PET-OMat-S (machine-learned potential) gives Fe5 Nb1 (space group F-43m, no. 216) (at 6 GPa) (remark: without LO-TO splitting) a top zone-centre optical mode of 418 1/cm.
hybrid DFT (HSE06) predicts that Bi3 Fe2 Ni2 Sb1 Zr4 (space group C2, no. 5) has a volume of 19 Å³/atom.
AM05 predicts that ZrNiAs (space group P63/mmc) has a mean density of states in a window of roughly ±0.2 eV centred on EF of 0.659 states/eV per atom.
hybrid DFT (HSE06) predicts that As2 Cd1 In2 P2 Si1 (space group Fmm2, no. 42) has a crystal density of 4.877 g/cm^3, a mean nearest-neighbour distance of 2.407 Å, an a-axis lattice constant of 8.331 Å, a length of lattice vector b of 8.367 Å, a length of lattice vector c of 11.37 Å and a mean nearest-neighbour (NN) distance of arsenic for a coordination number of 4 of 2.561 Å.
DFT (r2SCAN) predicts that Cu2 Ga2 S3 Se1 (space group C2, no. 5) has a volume of 19 Å³/atom.
DFT (r2SCAN) gives Au1 B2 Nb2 (space group Cmmm, no. 65) a mean density of states in a window of roughly ±0.2 eV centred on EF of 0.341 states/eV per atom, a direction-averaged Drude plasma frequency of 4.327 eV and a ρ0λ averaged over transport directions of 15.15 10⁻¹⁶ Ω m².
DFT (LDA) gives RbScSe2 (space group P-3m1) a calculated energy band gap of 1.3 eV.
HISS predicts that B2 C1 Cu2 La1 (space group I4/mmm, no. 139) has a calculated energy band gap of 0.0 eV.
MACE-MPA-0 (machine-learned potential) predicts that Na2GeBr4 (space group Cmmm) (remark: without LO-TO splitting) has a top zone-centre optical mode of 188 1/cm.
GFN1-xTB (tight binding) gives InGa4PAs4 (space group R3m) a C44 of 22.31 GPa, an isotropic Poisson ratio (VRH) of 0.306, a calculated Vickers hardness (empirical relation) of 4.070 GPa, a longitudinal sound velocity vl (polycrystalline) of 4.383 km/s, a S-wave velocity of the polycrystalline material of 2.317 km/s and a Debye temperature (elastic) of 267.5 K.
DFT (r2SCAN) gives Ba2 O6 Sb1 Y1 (space group R-3, no. 148) a conduction-band effective mass of 0.43 m0.
DFT (r2SCAN) predicts that Ag1 Cu4 Pt4 Ti1 (space group Pmmm, no. 47) (at 5 GPa) has a lowest zone-center optical phonon frequency (negative if imaginary) of 45.49 1/cm.
DFT-PBEsol predicts that Br4 Cs2 In1 Na1 (space group P2/m, no. 10) has a hole effective mass (harmonic mean over directions) of 0.968 m0, a shear modulus (VRH average) of 6.49 GPa, a polycrystalline Young's modulus (Hill) of 17.16 GPa, an isotropic Poisson ratio (VRH) of 0.321 and a longitudinal sound velocity vl (polycrystalline) of 2.493 km/s.
DFT-PBEsol gives ZnCdGeSe4 (space group I-4) a heat of formation of -0.4 eV atom⁻¹.
MACE-MPA-0 (machine-learned potential) predicts that Bi1 O1 Se1 (space group I4/mmm, no. 139) has a volume of 21 Å³/atom.
DFT-PBEsol predicts that Al1 In2 Sr2 Zn1 (space group P1, no. 1) has a mean density of states in a window of roughly ±0.4 eV centred on EF of 0.406 states/eV per atom and a highest phonon frequency at q = 0 for the cell used in the calculation of 241.2 1/cm.
hybrid DFT (HSE06) predicts that cesium hafnium iodide (space group Fm-3m, no. 225) has a calculated energy band gap of 3.2 eV.
DFT (r2SCAN) predicts that KSbSe2 (space group R-3m) has a heat of formation of -0.8 eV atom⁻¹.
DFT-PBEsol predicts that ordered Mo₀.₅W₀.₅Se₃ (space group P4/n, no. 85) (remark: doubtful: it relaxed to a cell whose proportions differ from the given one's by over 8%) has a heat of formation of -0.1 eV atom⁻¹.
DFT-PBEsol predicts that Ba1 Ge2 Si2 (space group P-3m1, no. 164) has a volume of 24 Å³/atom.
DFT-PBEsol predicts that ordered Sn₀.₈₇₅Ge₀.₁₂₅ (space group I-42m, no. 121) has a mean density of states in a window of roughly ±0.2 eV centred on EF of 0.515 states/eV per atom.
hybrid DFT (HSE06) predicts that Cd3 In1 Zn1 (space group Cm, no. 8) has a calculated energy band gap of 0.0 eV.
PBE0 predicts that O8 P1 Sr3 V1 (space group R3m, no. 160) (at 5 GPa) has a calculated minimum direct band gap of 6.582 eV.
DFT (r2SCAN) gives ordered CaS₀.₇₅Se₀.₂₅ (space group Pm-3m, no. 221) a volume of 24 Å³/atom.
HSE06+D3(BJ) gives O4 Se1 Te1 (space group Pmc2₁, no. 26) a volume of 14 Å³/atom. In the lab, O4 Se1 Te1 (P1) shows a volume of 15.14 Å³/atom (diffraction).
PET-OMAD-S (machine-learned potential) predicts that MgCu4P2 (space group P42/mnm) (remark: without LO-TO splitting) has a top zone-centre optical mode of 359 1/cm.
PBEsol+DMFT predicts that Nb1 O3 Sr1 (space group R-3c, no. 167) has a maximum dynamically screened moment of a d shell in the paramagnetic state of 0.168 μB, a largest instantaneous d-shell moment m_inst of 1.495 μB and a ratio of the quasiparticle effective mass to the band mass of 1.224.
DFT-PBEsol gives Fe1 Rb1 Te2 (space group C2/c, no. 15) a B0 of 17 GPa.
mBJ gives ordered BeSe₀.₄Te₀.₆ (space group I-4m2, no. 119) a conduction-band effective mass of 0.45 m0.
OFR2 gives BaPt2Zn2 (space group I4/mmm) a mean density of states in a window of roughly ±0.2 eV centred on EF of 0.362 states/eV per atom.
PET-OMAD-S (machine-learned potential) gives Ba1 Ca1 Si2 Zn2 (space group P-3m1, no. 164) (at the lattice parameters of BaCaZn₂Ge₂) a lowest zone-center optical phonon frequency (negative if imaginary) of 81.83 1/cm.
DFT-PBEsol gives Ag2 S2 Si1 Te2 Zn1 (space group C2, no. 5) a volume of 24 Å³/atom.